Calculated properties

Within PET-MAD-S 1.6 (machine-learned potential), YScAl₄N₆ in Cm, #8 ((001) in-plane biaxial strain of -0.75%) is found to have a strain energy of 1.087 meV/atom and an average in-plane stress (tensile positive) of -2.420 GPa. Within PET-OMat-S (machine-learned potential), Cs₂LiSbI₆ in P4/mmm, #123 is found to have a bulk modulus B of 12 GPa. Within PET-MAD-S 1.6 (machine-learned potential), rock-salt TaC (uniaxial strain ε = +1% along [111]) is found to have an atomic volume of 11.1 Å³/atom. As measured, unstrained TaC (Fm-3m) has a volume of 11.04 Å³/atom (diffraction). Within DFT-PBEsol, InGaNAs in P3m1, #156 ((11-20) in-plane biaxial strain of -1%) is found to have a mean density of states in a window of roughly ±0.2 eV centred on EF of 0.099 states/eV per atom, a strain energy of 2.214 meV/atom and an average in-plane stress (tensile positive) of -1.653 GPa.